optB86b-vdW run on SiSTe (space group R-3m), +0.75% biaxial strain in the (0001) plane finished: density of states within about 0.2 eV of the Fermi energy = 0.373 states/eV per atom, E(ε) − E(0) = 1.372 meV/atom, avg. in-plane stress (+ = tension) = 1.226 GPa
HLE17 run on PbBi₂SnO₆ (space group R3, no. 146) finished: calculated minimum direct energy gap = 3.169 eV
r2SCAN+D3(BJ) run on RbLi₅Bi₂ (space group P3m1, no. 156) finished: average volume per atom = 26.7 Å³/atom
MACE-MPA-0 (machine-learned potential) run on MoWPt₈ (space group P4/m, no. 83) finished: average volume per atom = 15.5 Å³/atom
OFR2 run on CsSrH₂F (space group P4/mmm, no. 123), +1% biaxial strain in the (001) plane finished: E(ε) − E(0) = 0.307 meV/atom, avg. in-plane stress (+ = tension) = 0.508 GPa
r2SCAN+D3(BJ)+SOC run on Zr2CdN (space group Cmcm) finished: density of states within about 0.2 eV of the Fermi energy = 0.466 states/eV per atom
PBEsol+D3 run on EuGe2-type BaSi₂, -0.75% biaxial strain in the (0001) plane finished: density of states within about 0.2 eV of the Fermi energy = 0.350 states/eV per atom, Fermi velocity averaged over the Fermi surface = 6.073 10⁵ m/s, E(ε) − E(0) = 1.090 meV/atom, avg. in-plane stress (+ = tension) = -1.055 GPa
r²SCAN run on Rh₅Ni (space group P4/mmm, no. 123) (remark: without LO-TO splitting) finished: highest Γ-point phonon frequency = 256 cm⁻¹
HSE06 run on KNaZn₂P₂ (space group P4mm, no. 99), on the lattice of RbNaZn2P2 finished: calculated minimum direct energy gap = 1.150 eV
r2SCAN0 run on BaZnBO3F (space group P-6) finished: calculated bandgap = 6.47 eV [observed: optical gap 5.56 eV (UV cut-off)]
GGA-PBEsol run on LaPtPb3 (space group I4mm) (remark: without LO-TO splitting) finished: highest Γ-point phonon frequency = 162 cm⁻¹
r²SCAN run on SrAuIn₂Ge (space group I4mm, no. 107), -0.5% uniaxial strain along [110] finished: frequency of the lowest Γ-point optical mode (negative values denote imaginary frequencies) = 52.31 cm⁻¹
r²SCAN run on VPdGa₂ (space group P4/mmm, no. 123), on the lattice of VNiGa2 finished: average nearest-neighbor distance ⟨dNN⟩ = 2.586 Å, average distance from the Pd site to its 12 nearest neighbors = 2.628 Å
r²SCAN run on BaCaNi (space group P2₁/m, no. 11), +2% uniaxial strain along [100] finished: E(ε) − E(0) = 0.440 meV/atom, uniaxial normal stress (compression negative) = 0.202 GPa
GGA-PBEsol run on LiSb₃O₄Cl₂ (space group Amm2, no. 38) finished: static dielectric constant κ = 36.9
mBEEF run on Co₂HfGe₂ (space group I4/mmm, no. 139) finished: average volume per atom = 13.8 Å³/atom
GGA-PBEsol run on In₃Al₂N₃As₂ (space group R3m, no. 160), at 1.5 GPa finished: frequency of the lowest Γ-point optical mode (negative values denote imaginary frequencies) = 24.97 cm⁻¹
DSH run on InB₄N₅ (space group Imm2, no. 44), at 4.5 GPa (remark: doubtful: differences from other cells or methods may come from unequal k-meshes, smearings or other settings) finished: calculated bandgap = 3.77 eV
LDA run on LiAgTe (space group P-6m2, no. 187) finished: frequency of the lowest Γ-point optical mode (negative values denote imaginary frequencies) = -39.41 cm⁻¹
GGA-PBEsol run on TiPdGe (space group P-62m, no. 189) finished: density of states within about 0.2 eV of the Fermi energy = 0.550 states/eV per atom
GAM run on Mo₃Al₅ (space group Cmmm, no. 65) finished: ΘD (elastic) = 516.0 K
r²SCAN run on InGa₂Al₃Sb₆ (space group P3m1, no. 156) finished: frequency of the lowest Γ-point optical mode (negative values denote imaginary frequencies) = 29.42 cm⁻¹
r²SCAN run on GaAlAs₂ (space group P3m1, no. 156), +0.5% biaxial strain in the (0001) plane finished: calculated bandgap = 1.13 eV
MACE-MPA-0 (machine-learned potential) run on Sr2Ga2Al (space group Immm) (remark: doubtful: it relaxed to a cell whose proportions differ from the given one's by over 8%) finished: frequency of the lowest Γ-point optical mode (negative values denote imaginary frequencies) = 76.29 cm⁻¹